GGA-PBEsol predicts that GeGa₂S₄ [I4̄m2] has a density of states within about 0.2 eV of the Fermi level of 0.228 states/eV per atom.
AM05 gives Ta5Al [C2/m] (at 9 GPa) a density of states within about 0.2 eV of the Fermi level of 0.792 states/eV per atom.
N12 predicts that Mo2CoPt2CuAl2 [P-4m2] has a density of states within about 0.2 eV of the Fermi level of 1.096 states/eV per atom.
As measured, unstrained TaCo2Al (Fm-3m) has an ordered moment of 0.75 μB (for Co). BLYP predicts that TaCo2Al [Fm-3m] (-1% biaxial strain in the (001) plane) has a density of states within about 0.2 eV of the Fermi level of 0.418 states/eV per atom, a mean Fermi velocity of 2.922 10⁵ m/s, a spin polarisation near the Fermi level of 18.26 % and a largest spin moment on one atom of 0.979 μB.
r2SCAN meta-GGA predicts that BeZnPb₂As₄ (beryllium zinc lead arsenide) [I4̄2m] has a density of states within about 0.2 eV of the Fermi level of 0.052 states/eV per atom.
DFT-LDA predicts that Ca₂Pd₄AgSb₃ (calcium palladium silver antimonide) [P4̄m2] (remark: doubtful) has a density of states within about 0.2 eV of the Fermi level of 0.435 states/eV per atom.
revTPSS gives intermetallic NiCu [Pm3̄m] a density of states within about 0.2 eV of the Fermi level of 1.549 states/eV per atom, a mean Fermi velocity of 1.910 10⁵ m/s, a spin polarisation near the Fermi level of -52.67 % and a largest spin moment on one atom of 0.202 μB.
r2SCAN meta-GGA predicts that Ti₂GaC MAX phase [P6₃/mmc] (ε_biax = -1.5% in the (112̄0) plane) has a density of states within about 0.2 eV of the Fermi level of 0.326 states/eV per atom, an energy relative to the unstrained cell of 6.954 meV/atom and a mean in-plane stress, positive in tension of -5.449 GPa.
WC predicts that intermetallic CoNb₆ [I4/mmm] has a density of states within about 0.2 eV of the Fermi level of 1.068 states/eV per atom.
r2SCAN meta-GGA predicts that HfTaC2 [R-3m] (-1% biaxial strain in the (10-10) plane) has a density of states within about 0.2 eV of the Fermi level of 0.261 states/eV per atom, a mean Fermi velocity of 7.868 10⁵ m/s, an energy relative to the unstrained cell of 4.962 meV/atom and a mean in-plane stress, positive in tension of -6.788 GPa.
vdW-DF-cx predicts that ScSi (scandium silicide) [Pnma] has a density of states within about 0.2 eV of the Fermi level of 0.505 states/eV per atom.
DFT-LDA gives Li2RhGa [F-43m] (+2.4% biaxial strain in the (001) plane, other dimensions held) a density of states within about 0.2 eV of the Fermi level of 0.346 states/eV per atom and a mean Fermi velocity of 7.392 10⁵ m/s.
optB88-vdW predicts that ZrTaW₂C₄ (zirconium tantalum tungsten carbide) [C2/m] (external pressure of 4.5 GPa) has a density of states within about 0.2 eV of the Fermi level of 0.243 states/eV per atom.
rSCAN gives CoGaGe (cobalt gallium germanide) [P4/nmm] (ε_biax = +2.4% in the (001) plane) a density of states within about 0.2 eV of the Fermi level of 0.324 states/eV per atom, a spin polarisation near the Fermi level of 7.26 % and a largest spin moment on one atom of 0.769 μB.
r2SCAN meta-GGA predicts that YTi₂S₄I [P4/mmm] has a density of states within about 0.2 eV of the Fermi level of 0.584 states/eV per atom.
HSE06 hybrid DFT predicts that intermetallic TiMo₅ [Cmmm] has a density of states within about 0.2 eV of the Fermi level of 0.375 states/eV per atom, a shear modulus (Hill average) of 120.2 GPa, a Young's modulus (Hill average) of 312.2 GPa, a Poisson's ratio (Hill average) of 0.299, a longitudinal speed of sound in a polycrystal of 6.642 km/s and a transverse speed of sound in a polycrystal of 3.558 km/s.
DFT-LDA predicts that ZrMnGe (zirconium manganese germanide) [I4/mmm] (uniaxial [001] strain of +2.25%, laterally clamped) has a density of states within about 0.2 eV of the Fermi level of 0.831 states/eV per atom, a spin polarisation near the Fermi level of 33.17 %, a largest spin moment on one atom of 1.519 μB, an energy relative to the unstrained cell of 5.723 meV/atom and a uniaxial stress, positive in tension of 4.328 GPa.
rSCAN gives ScP (scandium phosphide) [P6̄m2] (uniaxial [112̄0] strain of +3%, laterally clamped) a density of states within about 0.2 eV of the Fermi level of 0.124 states/eV per atom.
mBEEF gives CoPtNiSi₃ (cobalt platinum nickel silicide) [Pmm2] a density of states within about 0.2 eV of the Fermi level of 0.506 states/eV per atom.
HSE06 hybrid DFT predicts that Cu₃BiSe₄ (copper bismuth selenide) [P4̄3m] (using the Cu₃BiS₄ cell parameters) has a density of states within about 0.2 eV of the Fermi level of 0.187 states/eV per atom.
DFT-LDA gives HfTi₂Cr₂N₅ (hafnium titanium chromium nitride) [R3m] (ε_biax = +0.8% in the (0001) plane) a density of states within about 0.2 eV of the Fermi level of 0.448 states/eV per atom, a spin polarisation near the Fermi level of 15.01 % and a largest spin moment on one atom of 2.438 μB.
GGA-PBEsol gives intermetallic RuCo₄NiIn₂ [R3̄m] a density of states within about 0.2 eV of the Fermi level of 0.858 states/eV per atom, a spin polarisation near the Fermi level of -46.04 % and a largest spin moment on one atom of 1.390 μB.
HSE06+D3(BJ) predicts that Zr₂GeSbTe₂ [P4̄m2] has a density of states within about 0.2 eV of the Fermi level of 0.245 states/eV per atom.
WC gives Mn₂Ge (manganese germanide) [P6₃/mmc] ([0001] axis strained uniaxially by -3%) a density of states within about 0.2 eV of the Fermi level of 0.985 states/eV per atom, a spin polarisation near the Fermi level of -11.33 % and a largest spin moment on one atom of 1.835 μB.
r2SCAN+rVV10 gives Ni₃C (nickel carbide) [P6₃22] (ε_biax = +0.75% in the (101̄0) plane) a density of states within about 0.2 eV of the Fermi level of 0.617 states/eV per atom.
SG4 gives intermetallic Pt₇Al [Fm3̄m] (using the Hg₇Al cell parameters) a density of states within about 0.2 eV of the Fermi level of 1.885 states/eV per atom.
rSCAN predicts that B19 TiPd [Pmma] has a density of states within about 0.2 eV of the Fermi level of 1.043 states/eV per atom and a mean Fermi velocity of 3.234 10⁵ m/s.
HSE06 hybrid DFT gives intermetallic CrMn₂Pd [Fm3̄m] (remark: doubtful) a density of states within about 0.2 eV of the Fermi level of 0.395 states/eV per atom, a spin polarisation near the Fermi level of -8.96 % and a largest spin moment on one atom of 4.123 μB.
SOGGA gives AlB2-type ZrB₂ [P6/mmm] a density of states within about 0.2 eV of the Fermi level of 0.108 states/eV per atom.
r2SCAN+rVV10 gives ZrHf₂Se₄Te₂ [P3m1] a density of states within about 0.2 eV of the Fermi level of 0.141 states/eV per atom.
MS0 predicts that Pt2In [P63/mmc] has a density of states within about 0.2 eV of the Fermi level of 0.334 states/eV per atom.
r2SCAN meta-GGA predicts that intermetallic Co₂PdNi₂ [C2/m] has a density of states within about 0.2 eV of the Fermi level of 0.977 states/eV per atom, a spin polarisation near the Fermi level of -73.18 % and a largest spin moment on one atom of 1.968 μB.